Formula & Symmetry & System & Method & Remark & Result & expt. \\
\hline
MgGeN2 & P21/c & +2% biaxial strain in the (010) plane, other dimensions held & RPBE & - & me* 0.22 m0 & - \\
CsO & Immm & under uniaxial strain of +1% in the [001] direction & DFT (PBE) & - & harmonic mean of the directional hole effective masses 2.011 m0 & - \\
WTiS3Se & P3m1 & - & DFT (r2SCAN) & - & density of states within about 0.2 eV of the Fermi energy 0.261 states/eV per atom & - \\
NiAs-type MnTe & - & under uniaxial strain of -3% in the [0001] direction & DFT (PBE) & - & mean Fermi velocity ⟨vF⟩ 2.702 10⁵ m/s; largest local magnetic moment (spin contribution) 3.955 μ_B; strain energy Es 3.837 meV per atom; uniaxial tensile stress (negative in compression) -1.548 GPa & unstrained MnTe (NiAs type, P63/mmc): ordered moment 5 μB (for Mn) \\
WCr2Si6 & C222 & - & DFT (PBEsol) & - & theoretical lowest direct band-gap energy E_dir 0.426 eV & - \\
Bi4SSe3I4 & Pm & - & PET-MAD-S 1.6+D3(BJ) (machine-learned potential) & - & volume per atom 33 Å³ per atom & - \\
ZrTa8AlC6 & P-6m2 & (0001)-plane biaxial strain: -0.8% & DFT (PBEsol) & - & unit-cell parameter a 3.087 angstrom; cell parameter along the c axis 24.99 angstrom; density 13.19 g/cm³; nearest-neighbor distance averaged over all atoms 2.275 angstrom; minimum first-shell coordination distance d_min of Al 2.862 angstrom; maximum distance from Al to its first-shell neighbors 3.087 angstrom & - \\
NbNiSi4 & R-3m & - & DFT (PBEsol) & - & volume per atom 15 Å³ per atom & - \\
PbVO3 & P4mm & +2.25% biaxial strain in the (001) plane & DFT (r2SCAN) & - & net spin moment 0.0 μ_B/atom & - \\
MnFeGe2 & P21 & - & DFT (PBE) & - & volume per atom 13 Å³ per atom & - \\
NiAs-type MoN & - & - & DFT (PBEsol) & - & volume per atom 10 Å³ per atom & MoN (P63mc): volume 10.01 Å³/atom (diffraction) \\
KTlAl2Cl8 & Cmmm & - & PET-MAD-S 1.6 (machine-learned potential) & - & E_form -1.7 eV atom⁻¹ & - \\
PtVSi & P63/mmc & (0001)-plane biaxial strain: +0.75% & DFT (PBEsol) & - & density of states within about 0.2 eV of the Fermi energy 0.984 states/eV per atom; degree of spin polarisation around EF 7.72 %; largest local magnetic moment (spin contribution) 0.359 μ_B; strain energy Es 2.061 meV per atom; avg. in-plane stress (+ = tension) 3.271 GPa & - \\
Ti2MoNi & P4/mmm & - & EAM (force field) & - & volume per atom 16 Å³ per atom & - \\
Ta2NbN3 & Pmc21 & - & PET-OMat-S (machine-learned potential) & without LO-TO splitting & highest phonon wavenumber at q = 0 (without LO–TO splitting) 666 cm⁻¹ & - \\
CdMn4S5 & R-3m & (0001)-plane biaxial strain: +1.5% & DFT (PBEsol) & - & out-of-plane strain normal to (0001) -1.311 % & - \\
W3MoSe8 & Pmm2 & - & mBJ & doubtful & me* 0.77 m0 & - \\
MgZnGa4N4F4 & F-43m & - & DFT (PBE) & - & E_form -1.0 eV atom⁻¹ & - \\
MgNiMn3O8 & R-3m & - & PBE+U & - & E_form -2.0 eV atom⁻¹ & - \\
Tl4O3 & - & 2D sheet, strained +1% along both in-plane axes & HSE06@PBE & - & theoretical E_gap 1.6 eV & - \\
TiNbCN & R3m & - & DFT (PBEsol) & - & density 6.787 g/cm³; nearest-neighbor distance averaged over all atoms 2.147 angstrom; unit-cell parameter a 3.061 angstrom; cell parameter along the c axis 15.09 angstrom; average distance from the Ti site to its 6 nearest neighbors 2.146 angstrom & - \\
halite (NaCl) & - & - & DFT (LDA) & - & theoretical E_gap 5.0 eV & band gap 8.5 eV (NaCl type) \\
ScSbSeTe2 & Cm & - & rev-vdW-DF2 & - & me* 0.72 m0 & - \\
NaSi2N3 & Cmc21 & +3.38% [100]/[001] shear strain & DFT (LDA) & - & theoretical lowest direct band-gap energy E_dir 4.585 eV & - \\
TiTaCo3Al3 & Pmm2 & - & DFT (r2SCAN) & - & volume per atom 13 Å³ per atom & - \\
V2N & P-3m1 & - & DFT (LDA) & - & minimum optical phonon frequency ω_min at the Γ point (imaginary modes negative) 240.0 cm⁻¹ & - \\
PbCdS2 & P3m1 & - & PBE0 & - & theoretical lowest direct band-gap energy E_dir 3.222 eV & - \\
TiSnSi2O8 & Immm & - & rigid-ion Morse (force field) & without LO-TO splitting & highest phonon wavenumber at q = 0 (without LO–TO splitting) 988 cm⁻¹ & - \\
HfTiVN3 & I4mm & (001)-plane biaxial strain: -1.2% & DFT (PBEsol) & - & volume per atom 10 Å³ per atom & - \\
In3Te2S & P-3m1 & (0001)-plane biaxial strain: -0.75% & DFT (PBE) & - & volume per atom 28 Å³ per atom & - \\
SrZrO3 & Cmcm & - & DFT (PBEsol) & - & volume per atom 14 Å³ per atom & SrZrO3 (Pnma): volume 13.79 Å³/atom (diffraction) \\
ScB3N4 & Pmm2 & - & DFT (LDA) & doubtful: it includes the strain energy of another functional's geometry & E_form -0.8 eV atom⁻¹ & - \\